First-principles data

## L10 PtCd
LDA results
density of states within about 0.2 eV of the Fermi level: 0.256 states/eV per atom
mean Fermi velocity: 10.82 10⁵ m/s

## NbVN2 (P-6m2)
PBEsol results
density of states within about 0.2 eV of the Fermi level: 0.156 states/eV per atom
mean Fermi velocity: 2.428 10⁵ m/s
Drude plasma energy (mean over directions): 1.610 eV
Drude plasma energy (in the basal plane): 1.741 eV
Drude plasma energy (along c): 1.309 eV
resistivity times mean free path, ρλ (mean over directions): 51.14 10⁻¹⁶ Ω m²

## tetragonal rutile tin(IV) oxide
TPSS results
hole mass (harmonic mean over directions): 1.408 m_e

## rhombohedral germanium(II) telluride, at 0.5 GPa
PBEsol results
bulk modulus: 47 GPa
observed: GeTe (R3m) at ambient pressure: bulk modulus = 36.7 GPa (resonant ultrasound spectroscopy at room temperature)

## tetragonal ordered Mg0.5Hg0.5Se (P-4m2), cell parameters taken from MgCdSe2
PBEsol results
shear modulus (Hill average): 13.91 GPa
Young's modulus (Hill average): 38.31 GPa
elastic constant C11: 77.71 GPa
elastic constant C12: 34.90 GPa
elastic constant C13: 46.32 GPa

## Ir3Pt (Pm-3m)
PET-OMAD-S (machine-learned potential) results
bulk modulus: 326 GPa

## cubic potassium hydride (KH) (Fm-3m)
LDA results
bulk modulus: 18 GPa
observed: bulk modulus = 15.6 GPa (powder, high-pressure X-ray diffraction)

## cubic NbZn2 (Fd-3m)
PBEsol results
remark: without LO-TO splitting
top optical phonon: 337 cm⁻¹